Hf₂Sn (space group P6₃/mmc) by DFT-r2SCAN => hyperbolic window width ΔE 0.00 eV, C* (CIE L*C*h) 4, CIELAB lightness 77, a* (CIE 1976 L*a*b*) 2, b* 3, plasma energy (minimum over polarisation directions) 2.12 eV
Ba₆ThO₈ (space group Fm-3m) by DFT-r2SCAN => lattice contribution to the thermal conductivity along a at 300 K (Boltzmann transport, r2SCAN functional) 1.61 W/m·K, phonon thermal conductivity along b at 300 K from r²SCAN Boltzmann transport calculations 1.61 W/m·K, κph ∥ c (300 K, BTE, r2SCAN) 1.61 W/m·K, phonon mean-free-path at a normalised accumulated thermal conductivity of 0.5 at 300 K (Peierls–Boltzmann equation, r²SCAN) 5.9 nm, r2SCAN-BTE orientationally averaged lattice thermal conductivity at 300 K in the isotopically pure limit 1.61 W/m·K, four-phonon (4ph) share of scattering among the phonons responsible for heat transport at 300 K from the Peierls–Boltzmann equation in r2SCAN 16.3 %
ZnBeTe2 (space group I-42d) by an optimally tuned hybrid (PBE-based, with a spin-orbit correction) => excess of the minimum direct energy gap over Eg as predicted by the optimally tuned hybrid 0.03 eV
barium yttrium oxide (BaY₂O₄) (space group Pnma) by DFT-r2SCAN => lattice contribution to the thermal conductivity along a at 600 K (Boltzmann transport, r2SCAN functional) 2.15 W/m·K, phonon thermal conductivity along b at 600 K from r²SCAN Boltzmann transport calculations 4.29 W/m·K, κph ∥ c (600 K, BTE, r2SCAN) 1.85 W/m·K, phonon mean-free-path at a normalised accumulated thermal conductivity of 0.5 at 600 K (Peierls–Boltzmann equation, r²SCAN) 14.0 nm, r2SCAN-BTE orientationally averaged lattice thermal conductivity at 600 K in the isotopically pure limit 2.77 W/m·K, four-phonon (4ph) share of scattering among the phonons responsible for heat transport at 600 K from the Peierls–Boltzmann equation in r2SCAN 9.0 %
RbCu₃Se₂ (space group C2) by DFT-HSE06 => ΔHf -0.6 eV atom⁻¹
orthorhombic barium iodide (space group Pnma) by DFT-HSE06 => highest Γ-point phonon frequency without LO–TO splitting (HSE06) 101 cm⁻¹, absolute Raman efficiency of the dominant line above 50 cm⁻¹ at the HSE06 level 44.1 10⁻⁹ per cm and steradian, HSE06-calculated total Raman efficiency S_tot for shifts above 50 cm⁻¹ without LO lines 208.3 10⁻⁹ per cm and steradian, HSE06 area fraction of the strongest peak in the Raman spectrum 21 %
CrB-type vanadium monoboride (space group Cmcm) by DFT-r2SCAN => crystal density 5.72 g/cm^3, energy relative to the most stable decomposition products -56 meV atom⁻¹, crystal binding energy relative to isolated atoms 6.33 eV atom⁻¹, electronic density of states at the Fermi level N(EF) 0.28 per eV per atom [expt.: density 5.6 g/cm³]
MgSn₂O₅ (space group Cc) by DFT-r2SCAN => modulus of elasticity in shear 76 GPa, elastic modulus 198 GPa
AgBi3O6 (space group P2/m) by HSEsol => static dielectric constant κ 50
thorium brannerite (ThTi₂O₆) by DFT-HSE06 (remark: without LO-TO splitting) => top zone-centre optical mode 777 cm⁻¹ [expt.: highest zone-centre phonon 765 cm⁻¹ (brannerite (monoclinic), ceramic, Raman spectroscopy)]
cobalt (Co) (space group Fm-3m) by OFR2 => maximum local magnetic moment 1.77 μB, saturation magnetic polarisation Js 1.88 T, abs((N_↑ − N_↓)/(N_↑ + N_↓)) at EF 73 %, energy of the lowest non-ferromagnetic order relative to the ferromagnetic state 205 meV per magnetic atom [expt.: saturation magnetisation 1.759 T (γ); Co (cubic close-packed (fcc), nanocrystalline, Fm-3m): ordered moment 1.8 μB (film, 21.6 nm, for Co, 300 K, SQUID magnetometry)]
Cu2MgSiTe4 (space group I-42m), (103) surface by DFT-r2SCAN => surface energy γ 0.4 J m⁻²
BaCuBi (space group P63/mmc) by DFT-PBEsol => ΔHf -0.6 eV atom⁻¹
Cs₂I₃O₈(IO₃) (space group P6₃) by DFT-HSE06 => volume per atom 19 Å3/atom [expt.: Cs2I3O8(IO3) (P21/c): volume 19.29 Å³/atom (293 K, diffraction)]
magnesium hydroxide chloride (Mg(OH)Cl) (space group P6₃mc) by HSE06+D3 => theoretical lowest direct bandgap 6.03 eV, crystal density 2.60 g/cm^3, energy relative to the most stable decomposition products 24 meV atom⁻¹
InGeSe3 (space group P-31m), temperature: 300, mass of: Se, mass: 127.6 by Boltzmann equation in r2SCAN+rVV10, with Se's mass set to 127.6 => relative coherence contribution to the lattice thermal conductivity at 300 K (BTE, r2SCAN, one element's mass changed) 3.46 %, 4-phonon to total scattering rate ratio τ_4ph⁻¹/τ_tot⁻¹ for heat-carrying modes with one element's mass rescaled (phonon BTE, r2SCAN, 300 K) 6.4 %, phonon mean free path at 50% cumulative lattice thermal conductivity at 300 K (BTE, r2SCAN, one element's mass changed) 48.8 nm, BTE-calculated LTC along the a axis at 300 K using r2SCAN with one element assigned a different mass 4.33 W/m·K, phonon thermal conductivity along the b axis at T = 300 K from r²SCAN Boltzmann transport calculations with the mass of one atomic species modified 4.33 W/m·K, lattice thermal conductivity along the c axis at 300 K (BTE, r2SCAN, one element's mass modified) 1.11 W/m·K